Calculated properties

formula	space group	case	method	remark	result	experimental value
orthorhombic Pb3ZrTi2O9	Cmm2	-	r2SCANh	-	theoretical width of the largest electronic gap close to EF 3.336 eV; theoretical HOMO-LUMO energy gap ΔEHL 3.336 eV	-
Mo3ReTe8	Pmm2	-	optB88-vdW	-	electronic density of states near the Fermi level (within about 0.4 eV) 0.239 states/eV per atom	-
SiGeO4	Cmmm	Sb substituting for Ge, 1 in 4	PET-MAD-S 1.6 (machine-learned potential)	-	substitutional energy 2.80 eV	-
orthorhombic platinum monosilicide	Pnma	(010) surface plane, 5.4 Å thick	PBE	doubtful: it includes the strain energy of another functional's geometry	surface formation energy 1.49 J/m2	-
trigonal MnFeTe2	P-3m1	-	PBE	-	largest atomic spin magnetic moment 3.647 μ_B	-
monoclinic TaSnS4	P2/m	isolated sheet, 2L	PBE+D3(BJ)	-	electronic density of states near the Fermi level (within about 0.2 eV) 0.401 states/eV per atom	-
r-boron nitride	-	-	r2SCAN+rVV10	-	electron effective mass 0.48 mₑ	-
NbP	I41md	(110) surface, 7.0 Å film	PBEsol	-	surface formation energy 2.50 J/m2	-
rhombohedral In4AlP2As3	R3m	-	PBE	-	elastic modulus C44 25.75 GPa; νH 0.276; empirically predicted hardness HV 4.402 GPa; vL (polycrystal) 4.459 km/s; polycrystalline transverse sound velocity 2.479 km/s; ΘD (elastic) 273.8 K	-
trigonal Pb3S2Se	P-3m1	(10-10) surface plane, 3.7 Å thick	HSE03	-	valence band maximum below the vacuum level 4.58 eV	-
rhombohedral Sc2InAlO6	R3	silicon dopant on an aluminum site (Si(Al)), 1/4 substitution	PBEsol	-	substitutional energy 2.68 eV	-
WMoSe4	Pmma	sheet, 2 layers	optB88-vdW	-	theoretical minimum direct band gap 1.319 eV	bulk WMoSe4 (alloy, P63/mmc): smallest direct gap = 1.56 eV (optical absorption at room temperature)
L12 Pd3Pt	-	-	PET-OMat-S (machine-learned potential)	-	mixing enthalpy (reference states: Pt and Pd, both in space group Fm-3m) -35.18 meV/atom	-
zircon-type scandium(III) phosphate	I41/amd	(110) surface plane, 4.7 Å thick	PW91	-	conduction band minimum below the vacuum level 3.86 eV	-
monoclinic In2GaAlP4	Cm	(010) surface plane, 4.0 Å thick	PBEsol	-	valence band maximum below the vacuum level 5.74 eV	-
orthorhombic Au2S3 (gold trisulfide)	Fdd2	(010) surface plane, 10.8 Å thick	PBE+D4	doubtful: it includes the strain energy of another functional's geometry	surface formation energy 0.70 J/m2	-
monoclinic SnGeSiN4	P21/m	neutral silicon-on-germanium antisite defect (Si(Ge)), 28-atom cell, chemical potentials of the pure elements	PET-OMat-S+D3(BJ) (machine-learned potential)	-	defect formation enthalpy ΔHf -2.34 eV	-
Ni3RuPt2	C2/m	Cu substituting for Ni (site 1 of 2), 8.33% Cu	PBEsol	-	electronic density of states near the Fermi level (within about 0.4 eV) 1.487 states/eV per atom; spin polarisation near the Fermi level -13.11 %; total magnetization of the cell 5.274 μ_B; largest atomic spin magnetic moment 0.481 μ_B	-
trigonal MgAl2Si2	P-3m1	(11-20) surface plane, 6.1 Å thick	PBEsol	-	work function Φ 4.70 eV	-
orthorhombic FePtNi2	Pmmm	(110) surface plane, 8.4 Å thick	LDA (VWN)	doubtful: it includes the strain energy of another functional's geometry	surface formation energy 2.28 J/m2	-
TiVO4	Cmmm	-	MACE-MPA-0 (machine-learned potential)	-	V/N 10.6 Å³ per atom	-
monoclinic Ga2BP3	Cc	-	HSE06@PBE	-	theoretical width of the largest electronic gap close to EF 1.728 eV; theoretical HOMO-LUMO energy gap ΔEHL 1.728 eV	-
orthorhombic TiOCl (titanium(III) oxide chloride)	Pmmn	isolated sheet, 1-layer	rVV10	-	electronic density of states near the Fermi level (within about 0.2 eV) 0.559 states/eV per atom	-
rhombohedral TiTaC2	R-3m	zirconium dopant on a tantalum site (Zr(Ta)), 1/7 substitution	rev-vdW-DF2	-	electronic density of states near the Fermi level (within about 0.4 eV) 0.282 states/eV per atom	-